Calculated properties

Calculations on cubic Au3NbTe4 in P-43m with r2SCAN+rVV10 yield an elastic shear modulus of 19 GPa and an E-modulus of 47 GPa. With Meep, on r2SCAN+U with the gap of HSE06, we obtain for LiCu3HfTiO6 in C2 an extinction ratio of the wire-grid polariser at a wavelength of 193 nm of 33.9 dB and a 193 nm transmittance as a wire-grid polarizer of 28 %. Calculations on HfBi in P213 with r²SCAN yield an electrical resistivity due to phonon scattering at 300 K in the direction of highest conductivity, calculated with r²SCAN of 26.01 μΩ cm, a ρ_max/ρ_min over crystal directions in r2SCAN of 1.00, a phonon-limited resistivity at 77 K from the Ziman formula (r2SCAN) of 5.28 μΩ cm, a temperature coefficient of the phonon-limited resistivity at 300 K in r2SCAN of 0.345 % per K, a Drude momentum relaxation time at T = 300 K calculated with r²SCAN of 11.9 fs and a Drude plasma frequency calculated with r2SCAN of 3.97 eV. Calculations on monoclinic C3Nb2V2 in C2/m with isotropic Eliashberg theory in r2SCAN yield a superconducting critical temperature T_c from the isotropic Eliashberg equations of 1.1 K. In the lab, Fe3Si (Fm-3m) shows a saturation moment per atom of 1.2 μB (saturation magnetization). With r²SCAN, we obtain for cubic Fe3Si in Fm-3m a net spin moment of 1.64 Bohr magnetons per atom. Calculations on the (010) surface of Cd2ZnO3 in Imm2 with r²SCAN yield a surface energy of 1.00 J/m2. With r²SCAN, we obtain for hexagonal B2Be3CoV3(20-21) in P-62m (non-spin-polarized) a surface energy of 3.17 J/m2. With r2SCAN+rVV10, we obtain for trigonal AuSn2(02-21) in P-3m1 a surface energy of 0.76 J/m2. With r²SCAN, we obtain for orthorhombic Br5Cu2In6O5 in Immm a net spin moment of 0.00 Bohr magnetons per atom. With r²SCAN, we obtain for GeSi2N2 in Cmc21 an elastic shear modulus of 87 GPa and an E-modulus of 203 GPa. With r²SCAN, we obtain for the (110) surface of Hg2In4Sn3 in I4/mmm (remark: perhaps lowered by a distortion) a surface energy of 0.30 J/m2. Experimentally, As2GeZn (I-42d) has a volume of 22.40 Å³/atom (diffraction). With HSE, we obtain for tetragonal As2GeZn in P-4m2 a V/N of 22.7 Å³/atom. Calculations on CoAlO3 in R-3 (temperature: 300) with r²SCAN yield a phonon thermal conductivity along the c axis at 300 K from r2SCAN Boltzmann transport calculations of 41.58 W/m-K. With r²SCAN, we obtain for La2NiRuO6 in P21/c a bulk elastic modulus of 168 GPa. Calculations on tetragonal SSnTh(101) in P4/nmm with r2SCAN+rVV10 yield a surface energy of 1.07 J/m2. Calculations on triclinic N9Ta3Ti5 in P1 with r²SCAN yield a bulk elastic modulus of 290 GPa.